InAlPSb (P3m1); PET-OMat-S (machine-learned potential); compression modulus: 52 GPa
HfTaMoSi6 (No. 3), +2.4% isotropic strain within the (100) plane; DFT-PBEsol; lattice parameter along the a axis: 4.739 Å; length of lattice vector b: 6.724 Å; unit cell dimension c: 4.888 Å; density: 7.698 g/cm^3; ⟨dNN⟩: 2.602 Å; smallest first-neighbour distance of hafnium: 2.682 Å
Fe4C (Pm-3m); PW91; magnetic moment: 1.52 μB/atom
TlGaSSe, 2D sheet; WC; frequency of the lowest Γ-point optical mode (negative values denote imaginary frequencies): 37.61 cm^-1
SnSi2Ge3 (No. 119), -3% isotropic strain within the (001) plane; GFN1-xTB (tight binding); E_strain: 14.40 meV/atom; average in-plane stress (σxx + σyy)/2 (tensile > 0): -3.229 GPa
MnFe2 (No. 69), (001) in-plane biaxial strain of -4.5%, no out-of-plane cell relaxation; DFT-PBE; magnetic moment: 1.61 μB/atom
ordered GaTe0.5Se0.5 (No. 166), -2% isotropic strain within the (11-20) plane; DFT-PBEsol; volume: 21.7 A^3/atom
rock salt TiN, +1% isotropic strain within the (001) plane; DFT-PBEsol; calculated energy band gap: 0.00 eV [experimental value: unstrained TiN (rock-salt (B1), Fm-3m): band gap = 0 eV (a metal, no gap)]
gamma′-Fe3NiN; revPBE; calculated energy band gap: 0.00 eV
PtPdSe4 (No. 14), at 1.5 GPa; rev-vdW-DF2; volume: 20.6 A^3/atom
VAlO3 (No. 148), -3% isotropic strain within the (0001) plane; DFT-PBEsol; volume: 8.9 A^3/atom
WMoSe4 (P-6m2), +1.5% biaxial strain in the (0001) plane, other dimensions held; PBE+D3(BJ); calculated energy band gap: 0.78 eV [experimental value: Mo0.5W0.5Se2 (monolayer, P63/mmc): optical gap = 1.65 eV (monolayer, 12 K, photoluminescence)]
Pb2InTaO6 (No. 123); DFT-PBE (remark: doubtful); hole conductivity effective mass (directional harmonic mean): 0.713 m0
HgTi3 (No. 221); DFT (LDA) (remark: doubtful); average Fermi velocity: 2.379 10⁵ m/s
Eu2Cu3P2As2 (Ibam); PBE+U; maximum local spin moment: 6.710 μ_B
CdGeNP (P3m1); DFT-PBE; volume: 18.7 A^3/atom
Sr3ZrTi2O9 (P4/mmm), -1% biaxial strain in the (110) plane; DFT-r2SCAN; volume: 12.6 A^3/atom
rock salt SnS; DFT-PBE; density: 5.007 g/cm^3; ⟨dNN⟩: 2.924 Å; lattice parameter along the a axis: 5.848 Å; mean bond length between the Sn site and its 6 nearest neighbours: 2.924 Å [experimental value: a = 5.8 Å (NaCl type, 298 K); SnS (herzenbergite, Pnma): density = 5.22 g/cm³]
ordered Cd0.75Zn0.25S (No. 156), +2.4% isotropic strain within the (0001) plane; HSE06@PBE; calculated min. direct gap: 2.377 eV
ordered NiGe0.5Si0.5 (No. 4); DFT (LDA) (remark: doubtful: it includes the strain energy of another functional's geometry); formation energy per atom: -0.31 eV/atom
YAl2Si2 (No. 164); WC; calculated energy band gap: 0.00 eV [experimental value: band gap = 0 eV (CaAl2Si2 type, a metal, no gap)]
TiW (R3); PET-OMat-S (machine-learned potential); formation energy per atom: 0.05 eV/atom
TiVO4 (I-4m2), +3.6% uniaxial strain along [001], other dimensions held; DFT-HSE06; maximum local spin moment: 0.921 μ_B
SbSBr (No. 62), (100) in-plane biaxial strain of +2.4%, no out-of-plane cell relaxation; PBE+D3(BJ) (remark: doubtful: the k-points may have missed a band edge, or a crossing of bands); CBM effective mass: 0.41 m0